Computed values

Within PBEsol, aluminum antimonide (F4̄3m) is found to have a cell volume per atom of 29.2 A^3/atom. In experiments on it, the volume is 28.86 Å³/atom (diffraction).
Within PBE, WP (I41md) (remark: without LO-TO splitting) is found to have a highest optical phonon frequency at Γ of 440 cm⁻¹.
zinc-blende boron phosphide (F4̄3m) (+1.5% biaxial strain in the (001) plane) was studied in PET-OMat-S (machine-learned potential), where its strain energy equals 5.502 meV/atom and its mean in-plane stress (negative in compression) equals 4.964 GPa.
Within PBEsol, ordered Mg₀.₅Zn₀.₅Te (P4̄m2) (+0.5% biaxial strain in the (001) plane) is found to have a hole effective mass m_h* harmonically averaged over directions of 0.279 m₀, a strain energy of 0.210 meV/atom and a mean in-plane stress (negative in compression) of 0.239 GPa.
Within PBEsol, As2 Ca1 Zn2 (P3̄m1) (at 2 GPa) (remark: doubtful) is found to have a CBM effective mass of 0.22 m₀.
3R-calcium disilicide (at 4 GPa) was studied in PBE, where its cell volume per atom equals 21.3 A^3/atom. In experiments on CaSi2 (P-3m1) at ambient pressure, the volume is 22.25 Å³/atom (diffraction).
Within PBEsol+D3(BJ), Al3NP2 (P3m1) is found to have a second-order elastic constant C44 of 41.15 GPa, a ν (Hill average) of 0.297, an estimated Vickers hardness (empirical correlation) of 7.378 GPa, an aggregate compressional wave velocity V_P of 8.062 km s⁻¹, a polycrystalline shear wave velocity of 4.328 km s⁻¹ and a Debye temperature (elastic) of 563.5 K.
Within PBEsol, AlB2-type zirconium diboride (-0.8% biaxial strain in the (11-20) plane) is found to have a lowest optical-branch frequency at the BZ center (negative for an imaginary mode) of 467.0 cm⁻¹, an electron-phonon coupling constant λ of 0.113 and an electron mean free path at 300 K of 53.30 nm.